DFT results

| Formula | Symmetry | System | experimental value | Functional | Remark | Volume [Å³/atom] |
|---|---|---|---|---|---|---|
| K3TaNb2O9 | Cmmm | -1% uniaxial strain along [010] | - | DFT (PBEsol) | - | 12.6 |
| Na2PtO3 | Fddd | - | volume 11.17 Å³/atom (diffraction) | DFT (PBE) | - | 11.6 |
| ZrTi2Mo2N5 | C2/m | -2% biaxial strain in the (001) plane | - | PET-OMat-S (machine-learned potential) | - | 10.1 |
| Sr2RuBiO6 | Fm-3m, #225 | - | - | DFT (PBEsol) | not the ground state | 14.6 |